Simulation summary

crystal  symmetry  method  volume per atom [Å³/atom]  measured
orthorhombic Ba6Sr4La2Cu3O6N6  Fmmm  PBEsol  19.0  -
triclinic Pr2Si2O7  P-1  HSE06  13.2  Pr2Si2O7 (P21/c): volume 13.87 Å³/atom (diffraction)